DFT results

NiRhIO6 (P-31c) by r2SCAN shifted to the HSE06 gap -> refractive index at 589 nm (across c) 2.57, refractive index at 589 nm (along c) 2.25
Ti3O5 (Cmc21) by r2SCAN+U -> bulk over shear modulus 2.78, longitudinal sound speed 8.21 km/s, transverse sound speed 4.05 km/s, mean sound speed 4.55 km/s, Debye temperature 594 K, minimum lattice thermal conductivity 1.7 W/(m K)
ZnAg3Sr3 (C2/m) by r2SCAN -> mean Bader basin volume (Sr) 22.7 Å³, mean Bader basin volume (Ag) 36.4 Å³, mean Bader basin volume (Zn) 23.9 Å³
MnFeRhSi (F-43m) by HSE06 -> computed band gap 0.0 eV
InFe2O4 (Cm) by r2SCAN+U -> net moment 0.0 μB per atom
Sn2InMg3 (C2/c) by r2SCAN -> states at the Fermi level 0.32 per eV per atom
InZn2Hf2 (Cmmm) by r2SCAN -> states at Fermi level with spin-orbit coupling 0.38 per eV per atom
GaAgLa4 (P4/mcc) by r2SCAN -> energy of formation -0.3 eV per atom
Co2OF3 (Cmcm) by r2SCAN+U -> electrons per atom (filled shells, Co 3d) 7.0, band centre from the valence band top (filled shells, Co 3d) -3.47 eV, electrons per atom (filled shells, O 2p) 5.0, band centre from the valence band top (filled shells, O 2p) -2.96 eV, electrons per atom (filled shells, F 2p) 5.7, band centre from the valence band top (filled shells, F 2p) -4.54 eV
Zn8Pt2Mn (Immm) by r2SCAN -> states at Fermi level with spin-orbit coupling 0.27 per eV per atom, cohesive energy with spin-orbit coupling 2.61 eV/atom
Co2Ca4SrN4 (P4/ncc) by r2SCAN shifted to the HSE06 gap -> refractive index at long wavelengths 2.52, electronic permittivity 6.36, refractive index at 589 nm 3.06, birefringence at long wavelengths 0.023, birefringence at 589 nm 0.238, onset of direct absorption at 1 per μm 1.75 eV
CrAgTlCl6 (C2) by r2SCAN+U+rVV10 -> hole mass (at 3° from [10−1]) 1.4 m_e, hole mass (along b) 2.3 m_e, hole mass (at 3° from [101]) 6.2 m_e
C12H8CdN4O2 (P21/c) by r2SCAN+rVV10 -> electron density of states mass 7.5 m_e, effective density of conduction states at 300 K 5.2e+20 per cm³, distance to the next conduction band 0.00 eV, hole mass 4.4 m_e, hole density of states mass 4.9 m_e, effective density of valence states at 300 K 2.7e+20 per cm³
Co5La12Ge (Immm) by r2SCAN -> largest spin moment within a sphere 1.55 μB
FeCu2Li3O6 (C2/m) by r2SCAN+U -> mean Bader basin volume (Li) 2.9 Å³, mean Bader basin volume (Cu) 7.6 Å³, mean Bader basin volume (Fe) 7.3 Å³, mean Bader basin volume (O) 12.3 Å³
CrMoSi4 (P4/mmm) by r2SCAN -> states at the Fermi level per eV per atom of its element (Mo 4d) 0.12, states at the Fermi level per eV per atom of its element (Cr 3d) 0.12, states at the Fermi level per eV per atom of its element (Si 3p) 0.029
Sn2In2Ba (I4/mmm) by r2SCAN -> field gradient Vzz (Ba) 2.59 ×10²¹ V/m², field gradient's asymmetry (Ba) 0.00, quadrupole coupling size (Ba) 14.8 MHz, highest NQR line (Ba) 7.40 MHz, field gradient Vzz (In) -2.36 ×10²¹ V/m², field gradient's asymmetry (In) 0.00
Cu4MgY5 (P4/mmm) by r2SCAN -> mean Bader charge (Y) 1.41 e, mean Bader charge (Mg) -0.63 e, mean Bader charge (Cu) -1.61 e
Pd2La2Ge (C2/c) by r2SCAN -> interband ε2 (0.5 eV) 39, interband ε2 (0.75 eV) 38, interband ε2 (1 eV) 41, interband ε2 (1.25 eV) 31, interband ε2 (1.5 eV) 27, interband ε2 (2 eV) 20
ScAl8 (I4/mmm) by r2SCAN -> field gradient Vzz (Sc) 0.08 ×10²¹ V/m², field gradient's asymmetry (Sc) 0.00, quadrupole coupling size (Sc) 0.449 MHz, highest NQR line (Sc) 0.096 MHz
IrTiSi (P-62m) by r2SCAN -> mean Bader charge (Ti) 1.50 e, mean Bader charge (Ir) -1.81 e, mean Bader charge (Si) 0.31 e
Zr3SbSe8 (R-3m) by r2SCAN+rVV10 -> width of hyperbolic range 0.16 eV, mean interband ε2 from 800 to 2500 nm 3.0
YNbO8Se2 (Cmce) by r2SCAN shifted to the HSE06 gap -> onset of direct absorption at 1 per μm 4.62 eV, computed onset above band gap 0.79 eV, onset of direct absorption at 10 per μm 4.96 eV, direct absorption at 589 nm 0.00 per μm, efficiency of an ideal solar cell 0.5 μm thick by direct absorption 0.0 %
ZnPtCoTi (F-43m) by r2SCAN -> log moment slope with log volume 0.97, hydrostatic bulk modulus 183 GPa
CoLaBaO4 (Cm) by r2SCAN+U -> interband ε2 (0.5 eV) 5.0, interband ε2 (0.75 eV) 3.2, interband ε2 (1 eV) 3.7, interband ε2 (1.25 eV) 3.3, interband ε2 (1.5 eV) 2.0, interband ε2 (2 eV) 2.0
Na3Co2SbO6 (C2/m) by r2SCAN+U -> hole mass (along a) 7.8 m_e, hole mass (along b) 12 m_e
C6H9N3O2 (P21) by r2SCAN+rVV10 -> volume 8 Å³ per atom [measured: volume = 8.80 Å³/atom (5 K, diffraction)]
Cs2RbGe2Br7 (C2/m) by r2SCAN+rVV10 -> quadrupole coupling size (Rb) 1.82 MHz, highest NQR line (Rb) 0.923 MHz, field gradient Vzz (Ge) -2.05 ×10²¹ V/m², field gradient's asymmetry (Ge) 0.99, quadrupole coupling size (Ge) 9.69 MHz, highest NQR line (Ge) 1.48 MHz
C20H12Cl2N2Pd (P-1) by r2SCAN+rVV10 -> computed band gap 2.1 eV
Ti4Pb3BaO12 (Pmm2) by r2SCAN -> volume 13 Å³ per atom
NpAgKS3 (Cmcm) by r2SCAN -> other spins edge below the valence band top 0.42 eV, other spins edge above the conduction band bottom 0.84 eV
Ga3CuNb2 (P63/mmc) by r2SCAN -> bulk modulus 170 GPa